Computed values

## PtRh (space group P4/mmm, #123), ε_biax = +0.8% in the (110) plane
PBEsol+SOC results
DOS within ~0.2 eV of E_F: 1.595 states/eV per atom

## InGaAs2 (space group P4/mmm), on the lattice of InGaSb2
PBE results
calculated energy band gap: 0.0 eV
measured: Ga0.5In0.5As (alloy, F-43m): band gap = 0.72 eV (polycrystal, 300 K, direct, n = 5e16 to 2.5e18 cm-3, photoconductivity)

## HfZr5N6 (space group Pmmm)
PBE results
DOS within ~0.4 eV of E_F: 0.309 states/eV per atom

## FeLaO3 (space group Pm-3m, #221)
PBEsol results
crystallographic density D_x: 7.303 g/cm3
mean NN distance: 2.061 Å
unit cell dimension a: 3.808 Å
avg. NN distance at the La site (3 neighbors): 2.692 Å
measured: FeLaO3 (orthorhombic, Pnma): density = 6.63 g/cm³

## CaCd2Mg2O6Zn (space group Cm, #8)
PBEsol results
calculated energy band gap: 1.3 eV

## alpha-quartz O2Si (space group P3221, #154)
GW (G0W0@PBE) results
calculated energy band gap: 8.7 eV
measured: optical gap = 9.65 eV (low-loss EELS onset)

## AgGaSeTe, free-standing 2D crystal, same cell size and shape as InGaSeTe
rSCAN results
DOS within ~0.2 eV of E_F: 0.632 states/eV per atom

## Se2Si (space group P3121, #152)
r2SCAN results
E_form: -0.4 eV atom⁻¹
measured: Se2Si (phase not stated): formation enthalpy = -177.6 kJ/mol (single crystal, 298.15 K, fluorine combustion calorimetry)

## HfZrSe2Te2 (space group P2/m)
MACE-MPA-0 (machine-learned potential) results
remark: doubtful: it relaxed to a cell whose proportions differ from the given one's by over 8%
incompressibility: 10 GPa

## Rh (space group Fm-3m)
r2SCAN results
unit cell dimension a: 3.804 Å
crystallographic density D_x: 12.41 g/cm3
mean NN distance: 2.690 Å
measured: a = 3.8 Å (cubic close packed, electrolytically deposited), density = 12.45 g/cm³ (fcc)

## HfLi2O6W (space group R3, #146)
PBE results
harmonic average of the effective mass of holes over crystal directions: 2.362 m0

## Ga2PSb (space group R3m), -2% biaxial strain in the (0001) plane
r2SCAN results
V/N: 24 Å^3/atom